Formula	Space group	System	Theory	Remark	Result	measured
K1 Mn1 O4 Si1	P1	-	PBE+U	-	average volume per atom 16 A^3/atom	-
Sr6Ru2MnO12	C2/m	-	PBE+U	-	magnetization M 0.4 μB per atom	-
Al3 As1 Ga2 P4	R3m	-	GGA-PBE	-	effective mass of electrons 0.36 m_e	-
cubic BaZrO3	Pm-3m	fixed SrZrO3 cell	revPBE	-	computed smallest direct gap 3.475 eV	unstrained BaZrO3 (cubic perovskite, Pm-3m): smallest direct gap 4.86 eV (UV-visible transmittance)
KBiS2	R-3m	-	MACE-MPA-0+D3(BJ) (machine-learned potential)	-	enthalpy of formation -0.9 eV/atom	-
Ge1 S4 Sb2	-	isolated sheet, fixed GeSb2Se4 cell	LDA	doubtful	average DOS within approximately ±0.2 eV of the Fermi level 0.154 states/eV per atom	-
Ag1 Au2 N1	P4/mmm	-	GGA-PBEsol	-	Hill-averaged shear modulus G_H 26.19 GPa; Hill-averaged Young's modulus 72.67 GPa; elastic stiffness c11 224.2 GPa; elastic stiffness c12 90.43 GPa; elastic stiffness c13 51.07 GPa; elastic stiffness c33 159.5 GPa	-
As5 Ga4 In3 N2	R3m	-	PET-OMAD-S (machine-learned potential)	without LO-TO splitting	maximum zone-center phonon frequency (no LO-TO splitting) 572 cm⁻¹	-
Au1 Nd1 Pb1	P6_3mc	-	r2SCAN+D3(BJ)	-	average DOS within approximately ±0.2 eV of the Fermi level 1.615 states/eV per atom; spin polarization near E_F 79.47 %; highest spin moment of any atom 3.041 μ_B	-
As1 O8 Ta1 Y2	Cm	-	GGA-PBE	doubtful	harmonic average of the effective mass of holes over crystal directions 3.197 m_e	-
Al3 Ga1 In2 N6	P3m1	5 GPa	GGA-PBE	-	volume strain ε_V -2.913 %	-
γ-CuBr	F-43m	-1% biaxial strain in the (111) plane	PET-MAD-S 1.6 (machine-learned potential)	-	average volume per atom 22 A^3/atom	unstrained CuBr (F-43m): volume 23.09 Å³/atom (diffraction)
zinc-blende CdSe	F-43m	+2% biaxial strain in the (001) plane	PBEsol0	-	computed smallest direct gap 1.718 eV	unstrained CdSe (zinc blende, F-43m): band gap 1.71 eV
Mg1 Pb1 Se1 Te1	P3m1	3 GPa	GGA-PBEsol	-	lattice constant a 4.158 angstrom; unit cell dimension c 8.409 angstrom; mass density 5.779 g cm⁻³; ⟨d_NN⟩ 2.696 angstrom; shortest Pb–neighbor distance in the first coordination shell 2.964 angstrom; longest Pb–neighbour distance in the first coordination sphere 3.146 angstrom	-
YFe2B2	I4/mmm	-1.5% biaxial strain in the (100) plane	GGA-PBE	-	average volume per atom 12 A^3/atom	-
Ge6 N8 Sr1	Imm2	fixed SrSi6N8 cell	GLLB-SC	-	effective mass of electrons 1.12 m_e	-